First-principles data

tetragonal Cu1 Si1 W1 in P4/nmm was studied in r²SCAN, where its volume per atom equals 13.3 Å3/atom. Within r2SCAN+U, CoGaGeO5 in P-1 is found to have a volume per atom of 10.0 Å3/atom. orthorhombic Mn2 O5 Y2 in Pnnm was studied in HSE, where its magnetization M equals 0.00 μB/atom. Mn2Ru3Sn in P-3m1 was studied in r²SCAN, where its D_calc equals 10.16 g/cm^3, its E_hull (compound itself excluded from the hull) equals 33 meV atom⁻¹, its atomisation energy per atom equals 4.92 eV per atom and its DOS at EF equals 0.70 per eV per atom. tetragonal Co4 Ni1 Pt3 in I4/mmm (double counting: fixed, bands: r2scan, kelvin: 600) was studied in r2SCAN+DMFT at 600 K with a fixed double counting, paramagnetic, where its charge gap of the paramagnetic DMFT solution equals 0.0 eV, its maximum persistent local magnetic moment along one axis in the paramagnetic state (DMFT) equals 0.90 μB and its largest single-axis instantaneous local moment from dynamical mean-field theory equals 1.66 μB. Within HSE, monoclinic C2 Ge3 Ni2 O12 in C2/m is found to have a largest atomic magnetic moment of 1.70 μB, a μ_0M_s of 0.00 T and a FM stabilisation energy against the most favourable competing order of -12 meV per magnetic atom. Within r2SCAN+rVV10, monoclinic B1 Er1 H6 in P21/m (remark: 4f moments left out) is found to have a magnetization M of 0.00 μB/atom. Within r²SCAN, orthorhombic Ru3 Si1 in Pmma is found to have a D_calc of 10.61 g/cm^3, an E_hull (compound itself excluded from the hull) of 36 meV atom⁻¹, an atomisation energy per atom of 6.18 eV per atom and a DOS at EF of 0.47 per eV per atom. Within r2SCAN+U, Lu2NiO5 in C2/m is found to have an E_f of -2.72 eV per atom. monoclinic Br1 C2 Li3 in Cm was studied in r²SCAN, where its D_calc equals 2.10 g/cm^3, its E_hull (compound itself excluded from the hull) equals 60 meV atom⁻¹ and its atomisation energy per atom equals 4.13 eV per atom. rhombohedral ordered Mg0.25Zn0.75S in R-3m was studied in r²SCAN, where its calculated band-gap energy equals 0.79 eV. As measured, Mg0.25Zn0.75S (alloy, P63mc) has a band gap of 3.95 eV (film, 300 K, optical transmission). FeAlCr2O6 in R3 was studied in r2SCAN+U, where its volume per atom equals 9.5 Å3/atom. trigonal C1 Cd2 Cr2 in P-3m1 (double counting: fixed, bands: r2scan, kelvin: 600) was studied in r2SCAN+DMFT at 600 K with a fixed double counting, paramagnetic, where its charge gap of the paramagnetic DMFT solution equals 0.0 eV, its maximum persistent local magnetic moment along one axis in the paramagnetic state (DMFT) equals 0.69 μB and its largest single-axis instantaneous local moment from dynamical mean-field theory equals 2.13 μB. cubic Al1 Be1 Mn2 in F-43m was studied in r²SCAN, where its modulus of rigidity equals 49 GPa and its modulus of elasticity in tension equals 126 GPa. antiperovskite Mn3NiN in Pm-3m was studied in r²SCAN, where its bulk modulus B0 equals 137 GPa. Fe2AlSn in P4/nmm was studied in r²SCAN, where its E_f equals -0.09 eV per atom. Within r2SCAN+rVV10, monoclinic Co1 Hf1 S3 in C2/m is found to have a largest atomic magnetic moment of 2.30 μB, a μ_0M_s of 0.00 T and a FM stabilisation energy against the most favourable competing order of -46 meV per magnetic atom. monoclinic N3 Sn1 Sr2 Y1 in P21/m was studied in r²SCAN, where its D_calc equals 5.38 g/cm^3, its E_hull (compound itself excluded from the hull) equals 148 meV atom⁻¹ and its atomisation energy per atom equals 4.54 eV per atom. Within r²SCAN, tetragonal ordered Ga0.625Al0.375As in P-4 is found to have a modulus of rigidity of 47 GPa and a modulus of elasticity in tension of 115 GPa. Within HSE, orthorhombic Ca2Si is found to have a calculated smallest direct band-gap energy Eg,dir of 0.71 eV. Experiment gives it a band gap of 0.9 eV (298 K). Sr2TiReO6 in Fm-3m was studied in r²SCAN, where its bulk modulus B0 equals 193 GPa. Within r2SCAN+U, triclinic Ba1 Ni1 O4 Ti1 in P1 is found to have an E_f of -2.76 eV per atom. orthorhombic Au1 Cu1 Ge1 Se3 in Pna21 was studied in r2SCAN+rVV10, where its volume per atom equals 22.9 Å3/atom. MgTi2Au in P4/mmm was studied in r²SCAN (remark: the magnetic order is undecided), where its magnetization M equals 0.29 μB/atom.